Simulation summary

NpPt2Ge2 [Cmce]
functional: r²SCAN
atomic volume: 18.9 Å³/atom

CuS2 [Pa-3]
functional: r²SCAN
ρ: 4.38 g cm⁻³
crystal binding energy relative to isolated atoms: 3.45 eV/atom
total density of states (TDOS) at EF: 0.481 per eV per atom
lab value: density 4.24 g/cm³ (pyrite type)

tetragonal CaMgF4 [No. 88]
functional: GGA-PBE
ΔHf: -3.68 eV/atom

Cs2KYBr6 [Fm-3m]
functional: r2SCAN0
ΔHf: -2.20 eV/atom

YRe2SiC [Cmcm]
functional: GGA-PBE
ΔHf: -0.46 eV/atom

hexagonal ZrTaN2 [No. 194]
functional: r²SCAN
ρ: 11.09 g cm⁻³
E_compound − E_competing phases: 138 meV atom⁻¹
crystal binding energy relative to isolated atoms: 7.32 eV/atom
total density of states (TDOS) at EF: 0.45 per eV per atom

orthorhombic TbCrB4 [No. 65]
functional: GGA-PBE
compression modulus: 209 GPa

monoclinic Cr2V3F12 [No. 3]
functional: r2SCAN+U
ΔHf: -2.97 eV/atom

Re2NiP [I-4]
functional: r²SCAN
ρ: 15.06 g cm⁻³
E_compound − E_competing phases: 170 meV atom⁻¹
crystal binding energy relative to isolated atoms: 5.93 eV/atom
total density of states (TDOS) at EF: 0.70 per eV per atom

triclinic Ba2Hg2O3I2 [No. 2]
functional: r²SCAN
ρ: 6.49 g cm⁻³
E_compound − E_competing phases: 30 meV atom⁻¹
crystal binding energy relative to isolated atoms: 3.42 eV/atom

MAB phase manganese aluminum boride
functional: r²SCAN
shear modulus G: 140 GPa
Young modulus: 313 GPa
lab value: shear modulus 102 GPa (with 9 to 12 vol% of impurity phases, at 300 K, by resonant ultrasound spectroscopy, on a polycrystal), Young's modulus 243 GPa (with 9 to 12 vol% of impurity phases, at 300 K, by resonant ultrasound spectroscopy, on a polycrystal)

tetragonal Mn9Cu2Al5 [No. 139]
functional: r²SCAN
total magnetic moment per atom: 0.20 Bohr magnetons per atom

tetragonal LiCrAs [No. 129]
functional: r²SCAN
highest magnetic moment on any atom: 3.22 μB
net magnetization: 0.00 T
abs((N_↑ − N_↓)/(N_↑ + N_↓)) at EF: 0.0 %
energy change from FM to the most stable non-FM ordering: -33 meV per magnetic atom

ThMn2Co3 [P6/mmm]
functional: r²SCAN
atomic volume: 15.2 Å³/atom

orthorhombic ZrO2 (zirconia) [No. 60]
functional: GGA-PBE
calculated smallest direct band-gap energy Eg,dir: 4.24 eV
lab value: ZrO2 (monoclinic, P21/c): smallest direct gap 5.3 eV (electron energy loss spectroscopy)

tetragonal Ta3NiSe [No. 129]
functional: r2SCAN+rVV10
atomic volume: 17.2 Å³/atom